Simulation summary

Be4Ga2Ge3N10Si in #5 was studied in r²SCANh, where its volume equals 9.4 Å^3/atom. NPbTi3 in #221 (double counting: fixed, bands: r2scan, kelvin: 600) was studied in r²SCAN+DMFT at 600 K with a fixed double counting, paramagnetic, where its PM-state E_gap (DMFT) equals 0.0 eV, its largest long-lived local moment along one axis in paramagnetic DMFT equals 0.43 μ_B and its largest DMFT instantaneous on-site magnetic moment (z component) equals 1.62 μ_B. Ba2LuO5 in #14 was studied in DFT (r2SCAN), where its largest local moment equals 0.31 μ_B, its volume magnetization μ0M equals 0.00 T and its energy change from FM to the most stable non-FM ordering equals -3 meV per magnetic atom. C2Nb3Sb in #194 was studied in DFT (r2SCAN), where its magnetic moment per atom equals 0.00 μ_B/atom. BaMgSe2 in #62 was studied in r²SCAN+rVV10, where its volume equals 28.1 Å^3/atom. AgC2Sb in #2 was studied in r²SCAN+rVV10, where its heat of formation equals 0.04 eV/atom. As3Ga4LiPb in #215 was studied in HSE06 with spin-orbit coupling, where its HSE06+SOC band gap equals 0.00 eV and its E_inv (HSE06, negative for inverted bands) equals -0.61 eV. Within r²SCAN+U, O6Ru2V in #14 is found to have a heat of formation of -1.68 eV/atom. bixbyite In2O3 (1 1 1) was studied in DFT (r2SCAN), where its E_surf equals 1.01 J/m2. Within diffusion Monte Carlo on cohesion (with LDA's fixed nodes, against r²SCAN), Br2Se in #136 is found to have a change in cohesive energy on going from DFT to diffusion QMC of -0.13 eV/atom. Within DFT (r2SCAN), As4LaNaOsRu3 in #3 is found to have a heat of formation of -0.57 eV/atom. wurtsalt ZnZrN2 in P3m1 was studied in hybrid DFT (HSE06), where its calculated Eg^dir equals 3.94 eV and its calculated band gap with SOC equals 3.19 eV. Within DFT (r2SCAN), Nb13O44Ru4 in #82 is found to have a heat of formation of -2.34 eV/atom. Mg3Hf5B8 in P-3m1 was studied in DFT (r2SCAN), where its volume equals 13.0 Å^3/atom. Within hybrid DFT (HSE06), CuF8Ni in #15 is found to have a calculated energy gap of 2.43 eV. Within DFT (r2SCAN), InNi4Pd11 in #139 is found to have a volume of 14.2 Å^3/atom. Within DFT (r2SCAN), BGeO3 in #5 is found to have a ρ_calc of 2.80 g/cm3 and an atomization energy per atom of 5.70 eV/atom. Within DFT (r2SCAN), SrO in P63/mmc is found to have a volume of 16.9 Å^3/atom. In the lab, SrO (Fm-3m) shows a volume of 14.99 Å³/atom (diffraction). Within r²SCAN+U, MgO6PdV2 in #15 is found to have a volume of 11.2 Å^3/atom. IrPtS5Zr in #10 (no spin) was studied in r²SCAN+rVV10, where its volume equals 19.5 Å^3/atom. GeLuV in #139 (temperature: 300) was studied in Boltzmann equation in PET-OMat, on a structure that the potential relaxed and DFT didn't (remark: without scattering by electrons or spins; metallic, and in good metals electrons carry most of the heat; the lattice part leaves out scattering by electrons, so may be too high), where its isotropic average of the lattice thermal conductivity κl at 300 K from MLP-based BTE calculations equals 5.76 W/(m K), its phonon thermal conductivity in the direction of highest conductivity at 300 K from Boltzmann transport calculations with an ML potential equals 6.37 W/(m K), its Boltzmann-transport lattice thermal conductivity κl along the poorest-conducting direction at 300 K from a machine-learned force field equals 4.55 W/(m K), its ratio of largest to smallest principal lattice thermal conductivity at 300 K from the phonon Boltzmann equation with a machine-learnt potential equals 1.40, its mean phonon thermal conductivity κph at 300 K for isotopically pure material (Boltzmann transport, machine-learned force field) equals 5.83 W/(m K) and its κph(300 K) along a from Boltzmann transport with a machine-learned force field equals 6.37 W/(m K). Within diffusion Monte Carlo on cohesion (with LDA's fixed nodes), low quartz (O2Si) is found to have an E_coh (DMC) of 6.50 eV/atom. Experimentally, it has a cohesive energy of 1851 kJ/mol (quartz, 0 K). H10Hf5O12Ta9 in #115 was studied in a learned potential, on a structure that the potential relaxed and DFT didn't, where its volume after relaxation with a machine-learning interatomic potential instead of DFT equals 9.99 Å^3/atom, its formation energy from a machine-learning potential on its own relaxed structure without DFT relaxation equals -1.867 eV/atom and its machine-learned force field energy above the hull of competing phases (MLFF-optimised geometry, not optimised by DFT) equals 91 meV atom⁻¹. Within DFT (r2SCAN), Fe4HfNb in #216 is found to have a magnetic moment per atom of 1.26 μ_B/atom. Nb2S5 in #166 was studied in r²SCAN+rVV10, where its ρ_calc equals 4.30 g/cm3, its E_hull (compound itself excluded from the hull) equals 212 meV atom⁻¹, its atomization energy per atom equals 5.00 eV/atom and its DOS(EF) equals 0.60 per eV per atom. GaMoO2 in #11 was studied in DFT (r2SCAN), where its largest local moment equals 0.54 μ_B, its volume magnetization μ0M equals 0.00 T, its modulus of the electron spin polarization P(EF) equals 0.00 % and its energy change from FM to the most stable non-FM ordering equals -58 meV per magnetic atom. Ti5Ge4 in Pnma was studied in DFT (r2SCAN), where its compression modulus equals 138 GPa. Within DFT (r2SCAN), GaNiPd6 in #123 is found to have a magnetic moment per atom of 0.00 μ_B/atom. Zn2OSe in Pna21 was studied in r²SCAN+rVV10, where its heat of formation equals -1.17 eV/atom. BeMgSi in #216 was studied in DFT (r2SCAN), where its heat of formation equals 0.06 eV/atom. Within r²SCAN+rVV10, AgBi9Li26 in #193 is found to have a r2SCAN full-QHA average linear CTE at 300 K of 25.3 10⁻⁶/K and a r²SCAN fraction of the positive part of CTE(300 K) compensated by modes with γi < 0 of 10 %. Within DFT (r2SCAN), RuZr4 in #87 is found to have a magnetic moment per atom of 0.00 μ_B/atom.